Computed values

When monoclinic LiFeP$_2$O$_7$ [P2$_1$] (+3% biaxial strain in the (001) plane) is calculated with DFT-PBEsol, the largest on-site spin moment is 4.067 μ_B, the E$_{strain}$ is 6.264 meV per atom and the average of the two in-plane principal stresses (tension taken as positive) is 3.170 GPa. Experiment gives unstrained LiFeP2O7 (P21) an ordered moment of 4.6 μB (for Fe, at 1.5 K).

We ran optB88-vdW on trigonal HfSi$_4$C$_5$ [P3m1] and found that its calculated minimum direct energy gap is 1.216 eV.